Formula  Space group  Case  lab value  Functional  Remark  Result
Sn₃Pb₅S₂Se₂Te₄  P1  -  -  GGA-PBEsol  -  atomic volume 29 A^3/atom
scandium orthoaluminate (ScAlO₃)  R3c  (112̄0) facet, 10.1 Å thick layer  -  GGA-PBE  doubtful: it includes the strain energy of another functional's geometry  E_surf 1.5 J m-2
Si₃Ge₂Sn  P3m1  (112̄0) facet, hydrogen-terminated film, 8.1 Å thick  -  revTPSS  doubtful: it includes the strain energy of another functional's geometry  surface energy γ relative to the bulk crystal and gas-phase H₂ 0.183 J m-2
PtNi₂  -  (110) thin film, ~8 Å slab cut parallel to {100} of the cubic parent structure, with Au occupying the outermost Pt sites  -  DFT-LDA  -  density of states within about 0.2 eV of the Fermi energy 1.691 states/eV per atom; spin polarization near EF -65.94 %; highest spin magnetic moment among all atomic sites 0.663 μB
lanthanum copper oxysulfide (LaCuOS)  P4/nmm  (1 0 0) facet, 8.0 Å thick layer  -  MACE-MPA-0 (machine-learned potential)  -  E_surf 0.7 J m-2
β-mercury(II) sulfide  F4̄3m  -  volume 25.05 Å³/atom (diffraction)  PET-MAD-S 1.6 (machine-learned potential)  -  atomic volume 26 A^3/atom
TiPBr  P3m1  Ge-for-P substitution, 1/9 substitution  -  r2SCAN+D3(BJ)  -  cell spin magnetic moment 1 μB; highest spin magnetic moment among all atomic sites 0.166 μB
MoReS₄  C2/m  -  -  rev-vdW-DF2  -  density of states within about 0.4 eV of the Fermi energy 0.443 states/eV per atom
RuIr₃O₈  Cmmm  -  -  GGA-PBEsol  -  Debye temperature (elastic) 476.8 K
RhCo  Amm2  (010) surface, 7.4 Å film  -  r²SCAN  -  D(EF) 0.998 states/eV per atom; spin polarization near EF -55.39 %; highest spin magnetic moment among all atomic sites 2.188 μB
rock-salt scandium(III) nitride  Fm3̄m  (0 0 1) facet, 18.0 Å thick layer  -  DFT-LDA  doubtful: it includes the strain energy of another functional's geometry  E_surf 1.5 J m-2
SnPb₂SeTe₂  P3̄m1  (101̄0) facet, 3.8 Å thick layer  -  GGA-PBEsol  -  mean distance to the closest neighbouring atom 2.905 Å; slab thickness between the outermost nuclei 2.180 Å; minimum nearest-neighbour distance 2.861 Å